First-principles data

LAK run on intermetallic Mg5Zr3 [I4/mmm] finished: computed band-gap energy = 0.00 eV
HSE06 run on Mg4MnCd3S4Te4 [Cm], under uniaxial strain of +4.5% in the [010] direction, other dimensions fixed finished: computed band-gap energy = 2.19 eV
r2SCAN+D3(BJ) run on montroydite (mercuric oxide) [Pnma], uniaxial strain ∥ [100]: +1.5% (remark: without LO-TO splitting) finished: maximum zone-center phonon frequency (no LO-TO splitting) = 583 cm⁻¹
HSE06+D3 run on C14H14Cl2CdN2O [P-1] finished: mean atomic volume = 11.2 A^3/atom [measured: volume 11.64 Å³/atom (293 K, diffraction)]
SevenNet-l3i5+D3(BJ) (machine-learned potential) run on ThOI2 [R3m] finished: Hill shear modulus = 17.08 GPa, Hill Young's modulus E_H = 45.49 GPa, elastic constant C11 = 138.6 GPa, elastic constant C12 = 79.73 GPa, elastic constant C13 = 10.84 GPa, elastic constant C33 = 38.58 GPa
HSE06 run on lutetium iron cobalt carbide (LuFe2CoC) [P4/mmm], in the ScFe2CoC lattice (remark: doubtful: a control may not isolate what it is meant to, or may not be quite as described) finished: DOS within ~0.2 eV of E_F = 0.300 states/eV per atom, spin polarization near the Fermi level = -76.50 %, elastic constant C11 = 228.6 GPa, elastic constant C12 = 76.23 GPa, elastic constant C13 = 110.6 GPa, elastic constant C33 = 287.2 GPa
SOGGA11 run on VTi2Si2C5 [P3m1] finished: E_f = -0.17 eV atom⁻¹
WC run on calcium ruthenium iron phosphide (CaRuFeP2) [I-4m2] finished: DOS within ~0.2 eV of E_F = 0.381 states/eV per atom
r2SCAN run on lead cadmium sulfide (Pb2CdS3) [Amm2] finished: orientationally averaged effective hole mass (harmonic average) = 0.265 m_0
HSE06 run on KBiCl6 [R-3m] finished: computed E_g^dir = 1.908 eV
r2SCAN run on intermetallic WCo2 [Fd-3m] finished: density ρ = 13.60 g/cm^3, average nearest-neighbour interatomic distance = 2.488 angstrom, a = 6.654 angstrom, average W-site bond length (16 nearest neighbors) = 2.789 angstrom
PBEsol run on face-centered cubic tantalum (remark: doubtful: the cell is unstable against strain in DFT) finished: elastic constant C11 = 102.3 GPa, elastic constant C12 = 253.9 GPa, elastic constant C44 = 51.98 GPa
PBEsol run on Ti2NbCo3 [Amm2], at 10 GPa finished: a = 4.195 angstrom, b-axis lattice constant = 2.619 angstrom, lattice parameter c = 13.76 angstrom, density ρ = 8.030 g/cm^3, average nearest-neighbour interatomic distance = 2.453 angstrom, min. Ti–1NN distance = 2.381 angstrom
PBEsol run on Ca4As2BrI [R-3m] (remark: without LO-TO splitting) finished: maximum zone-center phonon frequency (no LO-TO splitting) = 234 cm⁻¹
r2SCAN+D3(BJ)-ATM run on 6R-tantalum diselenide, 1.5 GPa finished: DOS within ~0.2 eV of E_F = 0.579 states/eV per atom
r2SCAN run on platinum palladium nickel silicide (PtPdNiSi3) [Pm] finished: a = 4.895 angstrom, b-axis lattice constant = 3.300 angstrom, lattice parameter c = 9.966 angstrom, density ρ = 9.168 g/cm^3, average nearest-neighbour interatomic distance = 2.384 angstrom, ∠(a, c) of the conventional cell = 90.05 deg